According to DFT (PBEsol), the (001) face of tetragonal Cu₈Ni [I4/mmm] (7.1 Å film) (remark: doubtful) has a DOS within ~0.2 eV of E_F of 0.383 states/eV per atom.
At the r²SCAN+rVV10 level, a neutral Y-on-Mn antisite defect in Mn$_{2}$YB$_{2}$ [I4/mmm] (25-atom supercell) shows a DOS within ~0.4 eV of E_F of 0.544 states/eV per atom, a spin polarization near the Fermi level of -0.17 %, a total spin magnetic moment of the cell of 17.06 μ_B and a largest atomic spin magnetic moment of 2.388 μ_B.
According to r²SCAN+SOC, the (112̄0) face of rhombohedral In₄LaScY₂ [R3̄m] (13.1 Å film) has a DOS within ~0.2 eV of E_F of 0.763 states/eV per atom.
According to HSE06 hybrid DFT, scandium replacing yttrium (Sc(Y)) in trigonal BiIrY [P31m] (1 in 9) has a DOS within ~0.4 eV of E_F of 0.317 states/eV per atom.
At the DD-r²SCANH level, elpasolite-type F₆FeK₂Li shows a theoretical largest spacing between adjacent energy levels near the Fermi level of 9.387 eV, a theoretical highest occupied to lowest unoccupied eigenvalue gap of 9.387 eV and a largest atomic spin magnetic moment of 4.398 μ_B.
At the PET-OMat-S (machine-learned potential) level, Sc3RuCo2Sn3 [P-62m] shows a ΔE_f of -0.49 eV/atom.
According to r2SCAN meta-GGA, sulfur replacing phosphorus (S(P)) (next to 4 Ga) in rhombohedral AsGa₄In₂P₅ [R3] (1 in 10) has a cell parameter a of 6.918 angstrom, a c-axis lattice parameter of 19.66 angstrom, a ⟨d⟩ from the doped site to its 4 NNs of 2.518 angstrom and a volume change per atom of 1.071 %.
According to DFT (PBEsol), chromium replacing tin (Cr(Sn)) in tetragonal O₄SnSr₂ [P4₂/ncm] (1 in 4) has a substitutional energy of -0.34 eV.
According to r²SCAN+SOC, a neutral vacancy on the antimony sublattice (V(Sb)) (5-fold site) in tetragonal Rh₄Sb₃Sr₂Y [P4̄m2] (30-atom cell) has a DOS within ~0.4 eV of E_F of 0.597 states/eV per atom.
At the SOGGA level, a neutral vacancy on the zinc sublattice (V(Zn)) in rhombohedral Co₂YZn [R3m] (32-atom cell, from the pure elements) (remark: doubtful: it includes the strain energy of another functional's geometry) shows an E_f of 1.72 eV.
According to r²SCAN+D3(BJ), Sb substituting for Sn (site 1 of 2) in ZrSnS3Se [P3m1] (1 in 6) (remark: doubtful) has a total spin magnetic moment of the cell of 0.126 μ_B and a largest atomic spin magnetic moment of 0.021 μ_B.
According to HSE06 hybrid DFT, tetragonal BaHfN₂ [P4/nmm] has a theoretical largest spacing between adjacent energy levels near the Fermi level of 2.340 eV and a theoretical highest occupied to lowest unoccupied eigenvalue gap of 2.340 eV. Experiment gives it a band gap of 2.17 eV (polycrystal, optical absorption edge).
According to HISS, the (11-20) surface of MgLa2MnO6 [R-3] (5.5 Å film) has a net magnetic moment μ of 0.30 μ_B/atom.
According to r2SCAN meta-GGA, the (001) face of orthorhombic Nb₅PtRu₆ [Immm] (19.0 Å film) has an electron work function of 4.57 eV.
According to rVV10, a neutral vacancy on the selenium sublattice (v(Se)) (site 6 of 7) in monoclinic Mo₂Se₇TeV₂ [Cm] (24-atom cell) has an average outward displacement of the defect's nearest neighbors of 0.323 angstrom and a largest atomic shift in the host crystal of 0.578 angstrom.
According to HSE06+D3(BJ), antimony replacing selenium (Sb(Se)) (site 4 of 4) in trigonal HfS₂Se₂Zr [P3m1] (1 in 16) (remark: doubtful) has a total spin magnetic moment of the cell of 0.000 μ_B and a largest atomic spin magnetic moment of 0.000 μ_B.
According to r²SCAN+SOC, the (001) face of monoclinic Ag₂Ba₂Ca₃ [C2/m] (8.8 Å film) has an E_surf of 0.49 J/m².
At the DFT (PBEsol) level, a neutral Ni-on-Pd antisite in Hf2PdNiSi4 [Pm] (32-atom cell) shows a DOS within ~0.4 eV of E_F of 0.477 states/eV per atom.
According to r2SCAN meta-GGA, the (101) surface of Sc3RhNi2 [P4/mmm] (9.0 Å film) has an E_surf of 1.95 J/m².
According to rev-vdW-DF2, a (100) slab of Hf₂Si₂Ta (about 14 Å thick (on the ordered crystal's own axes)) has an electron work function of 4.20 eV.
At the r2SCAN meta-GGA level, Ta3Si5C8 [Pm] shows a cell parameter a of 5.703 angstrom, a lattice parameter b of 3.176 angstrom and a c-axis lattice parameter of 10.46 angstrom.
At the r2SCAN meta-GGA level, tetragonal Al₂Ir₅Ru₃Ta₆ [I4mm] (remark: doubtful: the cell and its end members may not have kept one structure) shows a mixing energy relative to Ta₃Ru₄Al and Ta₃Ir₄Al in the P4/mmm structure of 35.95 meV/atom.
At the MGGAC level, the (100) surface of Nb2Ir2In [P4/mbm] (11.5 Å film) shows a theoretical bandgap energy of 0.00 eV.
According to DFT (PBEsol), the (101) face of tetragonal As₂Co₂La [I4/mmm] (11.2 Å film) has an E_surf of 1.21 J/m².
According to MS2, monoclinic Ir₂Nb₂V₃Zr [C2] (remark: doubtful: it includes the strain energy of another functional's geometry) has a mixing energy relative to ZrNb₅Ir₂ and ZrV₅Ir₂ in the P4̄m2 structure of 21.52 meV/atom.
At the r2SCAN meta-GGA level, the (110) face of tetragonal Ta₃W₅ [P4/mmm] (4.5 Å film) shows a DOS within ~0.2 eV of E_F of 1.366 states/eV per atom.
According to r2SCAN meta-GGA, the (010) face of monoclinic C₄HfMoTi₂ [C2/m] (6.2 Å film) has an E_surf of 3.28 J/m².
According to HSE06 hybrid DFT, a sheet of SnS [Cmc21] (3 layers) has an ionization potential of 4.92 eV. Experimentally, SnS (Pnma) has an ionisation energy of 4.71 eV (single crystal, 300 K, XPS).
According to DFT (PBEsol), a neutral Cd vacancy in CdZn2S2Te [P3m1] (24-atom cell) has a theoretical largest spacing between adjacent energy levels near the Fermi level of 0.774 eV and a theoretical highest occupied to lowest unoccupied eigenvalue gap of 0.000 eV.
At the LAK level, a neutral As vacancy (site 4 of 4) in Al7P3As4 [R3m] (42-atom cell, from the pure elements) (remark: doubtful: it includes the strain energy of another functional's geometry) shows an E_f of 4.45 eV.
According to PBEsol+SOC, tetragonal Co₄NiRu₅ [P4/m] (remark: doubtful) has a net magnetic moment μ of 0.34 μ_B/atom.
According to r2SCAN meta-GGA, the (100) face of orthorhombic SSeTeZn₃ [Imm2] (8.1 Å film) has an ionization potential of 5.54 eV.